First-principles data

formula & symmetry & case & experiment & theory & result \\
\hline
zinc-blende GaP & F-43m & (110) surface, 15.4 Å film & ionisation energy 6.01 eV ((110) face) & HSE06 & valence band maximum below the vacuum level 5.78 eV \\
intermetallic NbCo$_{3}$ & No. 123 & ε$_{biaxial}$ = -2%, strain plane (001) & - & PBE & N(E) within ~0.4 eV of E$_{F}$ 1.073 states/eV per atom \\
BiSbFe$_{2}$O$_{6}$ & No. 146 & tin substituting for iron (6-fold site), substituted fraction x = 1/8 & - & PBE & ΔE$_{sub}$ -0.16 eV \\
hafnium titanium nitride Hf$_{5}$TiN$_{6}$ & No. 164 & tantalum substituting for hafnium (site 2 of 3), substituted fraction x = 1/20 & - & PBE & lattice constant a 3.183 Å; length of lattice vector c 15.56 Å; average distance from the dopant site to its 6 nearest neighbors 2.240 Å; volumetric strain based on volume per atom -0.405 % \\
Ga$_{2}$NAs & No. 160 & (11-20) surface, 3.6-Å-thick slab & - & PBEsol & valence band maximum below the vacuum level 5.48 eV \\
MnBi2S4 & R-3m & - & - & rev-vdW-DF2 & largest single-site spin moment (m$_{max}$) 4.267 μB \\
intermetallic Fe$_{2}$Co$_{3}$Ni$_{3}$ & No. 115 & aluminum substituting for cobalt (next to 4 Co, 4 Fe and 4 Ni), 16.7% Al substitution & - & PBEsol & N(E) within ~0.4 eV of E$_{F}$ 0.926 states/eV per atom; spin polarization near the Fermi level -45.65 %; cell spin magnetic moment 21.02 μB; largest single-site spin moment (m$_{max}$) 2.695 μB \\
WMoS4 & R3m & neutral W vacancy, 24-atom cell & - & PBE & cell spin magnetic moment 0.000 μB; largest single-site spin moment (m$_{max}$) 0.000 μB \\